Computed values

Within GGA-PBEsol, rhombohedral CrPbS2 (R-3m, no. 166) is found to have a K_0 of 69 GPa.
cubic Sn6SiO8 (F-43m, no. 216) was studied in r²SCAN, where its atomic volume equals 18.5 A^3/atom. As measured, Sn6SiO8 (P63mc) has a volume of 18.77 Å³/atom (diffraction).